According to DFT (r2SCAN), trigonal HgMnPoO<sub>6</sub> in P312, trigonal has a volume of 12.9 Å³ per atom. At the DFT (r2SCAN) level, SrBe6ON4 in C2/c shows a volume of 8.3 Å³ per atom. At the DFT (r2SCAN) level, Ca2Zn3 in Cmcm shows a volume of 23.4 Å³ per atom. At the r2SCAN+rVV10 level, triclinic Ce<sub>6</sub>CoBr<sub>10</sub> in P-1, triclinic shows a volume of 33.3 Å³ per atom. At the DFT (r2SCAN) level, Y2Pd5Zn2In in P4/mbm shows a volume of 17.7 Å³ per atom. At the DFT (r2SCAN) level, BaNi2As4 in I4/mmm shows a volume of 21.1 Å³ per atom. At the DFT (r2SCAN) level, tetragonal Nb<sub>5</sub>FeRu<sub>10</sub>B<sub>4</sub> in P4/m, tetragonal shows a volume of 13.0 Å³ per atom. According to DFT (r2SCAN), tetragonal VPt<sub>6</sub>Ag in P4/mmm, tetragonal has a volume of 15.1 Å³ per atom. At the DFT (r2SCAN) level, V2MoPd9 in P4/mmm shows a volume of 14.8 Å³ per atom. According to r2SCAN+rVV10, monoclinic Cs<sub>2</sub>GeTe<sub>2</sub>S in C2/m, monoclinic has a volume of 41.0 Å³ per atom. At the DFT (r2SCAN) level, monoclinic SrWO<sub>4</sub> in P2<sub>1</sub>/c, monoclinic shows a volume of 15.7 Å³ per atom. At the DFT (r2SCAN) level, orthorhombic NiCu<sub>4</sub>Zn<sub>3</sub> in Immm, orthorhombic shows a volume of 11.9 Å³ per atom. According to r2SCAN+rVV10, RbPuSn2F8 in P2/m has a volume of 17.2 Å³ per atom. At the DFT (r2SCAN) level, orthorhombic Ba<sub>2</sub>AgZn<sub>5</sub> in Cmcm, orthorhombic shows a volume of 24.0 Å³ per atom. According to DFT (r2SCAN), orthorhombic Fe<sub>2</sub>ZrAl in Pmma, orthorhombic has a volume of 15.4 Å³ per atom. According to r2SCAN+rVV10, monoclinic IrNb<sub>3</sub>S<sub>8</sub> in C2/m, monoclinic has a volume of 19.2 Å³ per atom. At the DFT (r2SCAN) level, orthorhombic La<sub>3</sub>Ni<sub>4</sub> in Immm, orthorhombic shows a volume of 21.2 Å³ per atom. According to r2SCAN+rVV10, AuSn4Sb2 in C2/m has a volume of 28.6 Å³ per atom. According to DFT (r2SCAN), tetragonal ScNbNi<sub>4</sub>Al<sub>2</sub> in P4/mmm, tetragonal has a volume of 13.4 Å³ per atom. At the DFT (r2SCAN) level, BaMg2ZnIn in I4mm shows a volume of 28.0 Å³ per atom. At the r2SCAN+rVV10 level, orthorhombic RbCa<sub>2</sub>Br<sub>5</sub> in Immm, orthorhombic shows a volume of 31.2 Å³ per atom. According to DFT (r2SCAN), Sc2Pd3Si4 in Cmce has a volume of 15.5 Å³ per atom. At the DFT (r2SCAN) level, hexagonal SrCuZn in P-6m2, hexagonal shows a volume of 23.6 Å³ per atom. At the DFT (r2SCAN) level, rhombohedral YbAu<sub>3</sub>Ga<sub>7</sub> in R-3c, rhombohedral shows a volume of 18.3 Å³ per atom. As measured, YbAu3Ga7 (R-3c) has a volume of 18.17 Å³/atom (diffraction). At the r2SCAN+rVV10 level, trigonal Fr<sub>2</sub>KBr<sub>3</sub> in P-3m1, trigonal shows a volume of 44.4 Å³ per atom. At the DFT (r2SCAN) level, V5NiIr4 in P4/mmm shows a volume of 13.4 Å³ per atom. At the DFT (r2SCAN) level, cotunnite-type MgH<sub>2</sub> shows a volume of 8.2 Å³ per atom. As measured, MgH2 (P42/mnm) has a volume of 10.27 Å³/atom (diffraction). At the DFT (r2SCAN) level, orthorhombic Sc<sub>3</sub>OsC<sub>3</sub> in Cmcm, orthorhombic shows a volume of 13.6 Å³ per atom. According to DFT (r2SCAN), tetragonal PbLaO in P4/nmm, tetragonal has a volume of 24.3 Å³ per atom. According to r2SCAN+U+rVV10, Rb3MnGe2Br9 in P-3m1 has a volume of 31.9 Å³ per atom. At the r2SCAN+rVV10 level, rhombohedral Bi<sub>2</sub>CuUS<sub>6</sub> in R3, rhombohedral shows a volume of 24.9 Å³ per atom. According to DFT (r2SCAN), rhombohedral Ba<sub>7</sub>Ge(BO<sub>3</sub>)<sub>6</sub> in R-3, rhombohedral has a volume of 14.5 Å³ per atom.